First-principles data

- manganese [Im-3m]: PBEsol magnetic moment 0.7 μB per atom
- wurtzite gallium arsenide [P6_3mc], +3.6% uniaxial strain along [11-20]: PBE energy relative to the unstrained cell 9.150 meV/atom, uniaxial stress, positive in tension 3.311 GPa
- TaNb3N4 [C2]: PBE computed smallest direct gap 0.691 eV
- Pd3YGe [P4mm], +2% biaxial strain in the (001) plane: PBEsol volume 18 Å³ per atom
- Ti2ZrBa3O9 [P4mm], at 5 GPa: vdW-DF2 computed smallest direct gap 2.043 eV
- Ni2PdPt [C2/m], +2% uniaxial strain along [100]: EAM (force field) volume 13 Å³ per atom
- SnPbSTe [R3m], +1.2% biaxial strain in the (11-20) plane: PBE volume 30 Å³ per atom
- ordered Cd0.625Zn0.375Te [Cm]: PBE+D3(BJ) (remark: doubtful: it includes the strain energy of another functional's geometry) formation energy -0.3 eV per atom
- TaMo5N6 [P-6m2]: vdW-DF-cx volume 10 Å³ per atom
- L12 Pd3Ti, on the lattice of TiZn3: MACE-MPA-0 (machine-learned potential) shear modulus (Hill average) 95.09 GPa, Young's modulus (Hill average) 244.5 GPa, elastic constant C11 291.7 GPa, elastic constant C12 139.3 GPa, elastic constant C44 110.2 GPa, Poisson's ratio (Hill average) 0.286
- alpha-silicon nitride: GLLB-SC computed band gap 7.7 eV; vs experiment: optical gap = 5.6 eV (powder, diffuse reflectance edge)
- calcite-type gallium borate, +2.4% biaxial strain in the (0001) plane, other dimensions held: HSE06@PBE computed smallest direct gap 5.361 eV
- Fe2CoPd [Cmmm], -1% biaxial strain in the (010) plane: PBEsol lattice constant a 5.472 Å, lattice constant b 13.17 Å, lattice constant c 2.674 Å, density 9.546 g/cm³, mean distance to the nearest neighbour 2.432 Å, shortest distance from Fe to its first shell of neighbours 2.254 Å
- tantalum dioxyfluoride [P4/mmm], +1.5% uniaxial strain along [110], other dimensions held: HSE06@PBE computed smallest direct gap 4.258 eV; vs experiment: unstrained TaO2F (Pm-3m): optical gap = 4.1 eV (powder, diffuse reflectance)
- gamma-CuTi [P4/nmm], +0.75% uniaxial strain along [110]: revTPSS density of states within about 0.2 eV of the Fermi level 0.616 states/eV per atom, mean Fermi velocity 3.777 10⁵ m/s
- Ca2BiH [P-6m2], at 6 GPa: LDA hole mass (harmonic mean over directions) 0.860 m_e
- magnesium oxide, +0.8% biaxial strain in the (001) plane: SevenNet-0 (machine-learned potential) volume 10 Å³ per atom; vs experiment: unstrained MgO (Fm-3m): volume = 9.33 Å³/atom (diffraction)
- Fe6Sr4SeO16 [Fmm2]: r²SCAN magnetic moment 0.0 μB per atom
- BiTlOSe [P4/mmm]: PBE (remark: doubtful) density of states within about 0.2 eV of the Fermi level 0.660 states/eV per atom, mean Fermi velocity 4.327 10⁵ m/s
- hafnium monosilicide [Cmmm]: PBE density of states within about 0.2 eV of the Fermi level 0.379 states/eV per atom, mean Fermi velocity 5.503 10⁵ m/s
- ordered GeSe0.375Te0.625 [Cm]: LDA electron effective mass 0.31 electron masses
- Al2SbAs [P-4m2]: r²SCAN volume 26 Å³ per atom
- WHfCSi [R3m]: PET-OMAD-S (machine-learned potential) elastic constant C44 6.67 GPa, Poisson's ratio (Hill average) 0.438
- cubic barium titanate [Pm-3m], at 4 GPa, started as Pm-3m: LDA computed band gap 1.8 eV; vs experiment: BaTiO3 (Pm-3m) at ambient pressure: band gap = 3.41 eV (thermal gap from high-temperature equilibrium conductivity (above 600 C), conductivity minimum vs PO2)